Mg3SSe2 (P3m1) by PBE0@PBE → calculated bandgap energy 4.3 eV
cubic GeTe(100) surface, 18.0 Å thick by r2SCAN → calculated bandgap energy 0.5 eV; vs measured: bulk GeTe (amorphous): optical gap 0.5 eV (300 K, photon energy where absorption coefficient is 100 cm-1, optical absorption)
GaAlO3 (Cm) by HSEsol → calculated bandgap energy 4.8 eV; vs measured: GaAlO3 (alloy, R-3c): band gap 6.45 eV (film, XPS energy-loss onset)
Al2AsInP2(11-20) surface (P3m1), 10.0 Å thick by PBE0@PBE → calculated bandgap energy 2.3 eV